{"formula": "antiferrodistortive TiEuO3", "xc": "r²SCAN", "magnetic moment [μB per atom]": 1.39, "experiment": "saturation moment per atom 1.346 μB (perovskite, slightly tetragonal at low temperature, powder, SQUID magnetometry)"}
{"formula": "MoOS", "sg": "F-43m, No. 216", "xc": "HSE06", "remark": "doubtful: the cells may differ in a second way, such as a distortion that only some of them made, so their differences needn't come from the stated change", "magnetic moment [μB per atom]": 0.67}
{"formula": "InSr3", "sg": "Fm-3m, No. 225", "xc": "RPBE", "density of states within about 0.4 eV of the Fermi level [states/eV per atom]": 0.703, "shear modulus (Hill average) [GPa]": 7.56, "Young's modulus (Hill average) [GPa]": 19.89, "elastic constant C11 [GPa]": 22.38, "elastic constant C12 [GPa]": 15.71, "elastic constant C44 [GPa]": 12.95}
{"formula": "CdAg2Li", "sg": "P4/mmm, No. 123", "xc": "PBE+D3(BJ)", "calculated band gap [eV]": 0.00}
{"formula": "CdHgTe2", "sg": "P3m1", "case": "(11-20) surface, 9.4 Å film", "xc": "PBE", "electron affinity [eV]": 4.12}
{"formula": "B27 TiSi", "case": "(100) slab, 13.1 Å slab", "xc": "PET-OMAD-S (machine-learned potential)", "surface energy [J/m²]": 2.49}
{"formula": "L10 FeNi", "sg": "P4/mmm, No. 123", "case": "(110) slab, 8.7 Å slab", "xc": "r²SCAN", "magnetic moment [μB per atom]": 1.83}
{"formula": "LiZnP", "sg": "F-43m", "xc": "PBE", "volume [Å³ per atom]": 15.8, "experiment": "volume 16.08 Å³/atom (diffraction)"}
{"formula": "Cu2InAlO4", "sg": "P-3m1", "case": "(10-10) surface, 13.5 Å film", "xc": "PBE", "calculated band gap [eV]": 0.34}
{"formula": "AlKF4", "sg": "I-4m2, No. 119", "case": "(100) slab, 18.3 Å slab", "xc": "r²SCAN+rVV10", "ionization energy [eV]": 9.36}
{"formula": "ordered NaTa0.5Nb0.5O3", "sg": "P4/mmm, No. 123", "xc": "AM05", "volume [Å³ per atom]": 12.4}
{"formula": "Cd4Mg2S5Se", "sg": "P3m1, No. 156", "xc": "PBE", "lattice constant a [Å]": 4.183, "lattice constant c [Å]": 20.34}
{"formula": "ordered Ga0.25Al0.75As", "sg": "P-3m1, No. 164", "case": "point defect Si(Al) (site 2 of 2), 1 of 12 replaced", "xc": "LDA", "density of states within about 0.4 eV of the Fermi level [states/eV per atom]": 0.310}
{"formula": "Ti2ZrHf3N6", "sg": "Pm, No. 6", "xc": "PET-OMat-S (machine-learned potential)", "volume [Å³ per atom]": 11.1}
{"formula": "Ag2Al5", "sg": "R-3m", "case": "(11-20) surface, 5.7 Å film", "xc": "SevenNet-0 (machine-learned potential)", "surface energy [J/m²]": 0.76}
{"formula": "Fe2BaP2O8", "sg": "P-1, No. 2", "case": "(100) slab, 4.0 Å slab", "xc": "PBE", "ionization energy [eV]": 4.87}
{"formula": "ScInO3", "sg": "R32", "xc": "PBEsol", "volume [Å³ per atom]": 12.3}
{"formula": "SnSi3C4", "sg": "P3m1", "case": "(11-20) surface, 4.8 Å film", "xc": "PBEsol", "work function [eV]": 5.03}
{"formula": "CdNiTi", "sg": "P-62m, No. 189", "xc": "LDA", "density of states within about 0.4 eV of the Fermi level [states/eV per atom]": 0.943}
{"formula": "NaCl-type RbBr", "case": "(110) slab, 9.7 Å slab", "xc": "PBE0@PBE", "ionization energy [eV]": 6.81}
{"formula": "η2-CuAl", "sg": "C2/m, No. 12", "case": "point defect Ag(Cu) (site 3 of 3), 1 of 15 replaced", "xc": "r²SCAN", "density of states within about 0.4 eV of the Fermi level [states/eV per atom]": 0.184}
{"formula": "wurtzite ZnSe", "sg": "P63mc", "case": "(10-10) surface, 7.0 Å film", "xc": "LDA", "ionization energy [eV]": 5.93, "experiment": "ZnSe (F-43m): ionisation energy 6.7 eV (approximate value)"}
{"formula": "IrTiSi2", "sg": "P2_1/m, No. 11", "case": "(010) slab, 8.0 Å slab", "xc": "PBE", "work function [eV]": 4.77}
{"formula": "ordered NiGe0.5Si0.5", "sg": "Pmc2_1, No. 26", "xc": "PET-OMat-S (machine-learned potential)", "volume [Å³ per atom]": 12.9}
{"formula": "MoN", "sg": "P63/mmc", "case": "neutral Mo vacancy (site 2 of 2), 32-atom cell, Mo-rich", "xc": "PET-MAD-S 1.6 (machine-learned potential)", "formation energy [eV]": -0.15}
{"formula": "Cu2SrSb2", "sg": "P4/nmm, No. 129", "case": "(100) slab, 9.0 Å slab", "xc": "r²SCAN", "work function [eV]": 4.08}
{"formula": "ordered Ge0.625Sn0.375", "sg": "Pm, No. 6", "xc": "PBE", "density of states within about 0.4 eV of the Fermi level [states/eV per atom]": 0.100}
{"formula": "In2PAs", "sg": "P3m1", "case": "(11-20) surface, 8.4 Å film", "xc": "PBE0@PBE", "ionization energy [eV]": 5.93}
{"formula": "MgAu2SiS4", "sg": "Pmn21", "case": "sheet, 1 layer", "xc": "PBE+D3(BJ)", "mean distance to the nearest neighbour [Å]": 2.237, "height between the outermost atoms [Å]": 5.078, "lattice constant a [Å]": 6.310, "lattice constant b [Å]": 7.533}
{"formula": "ordered Sn0.5Si0.5O2", "sg": "Cmmm, No. 65", "case": "(010) slab, 13.0 Å slab", "xc": "HSE06@PBE", "calculated band gap [eV]": 3.08}
{"formula": "ordered In0.5Ga0.5As", "sg": "P1, No. 1", "case": "point defect v(As)^{×} (site 6 of 6), calculated in a cell of 24 atoms", "xc": "r²SCAN", "mean outward shift of the defect site's first shell of neighbours [Å]": -0.277, "largest shift of a host atom [Å]": 0.529}
{"formula": "Ni2HfSi2", "sg": "I4/mmm, No. 139", "xc": "PBEsol", "density of states within about 0.4 eV of the Fermi level [states/eV per atom]": 0.528}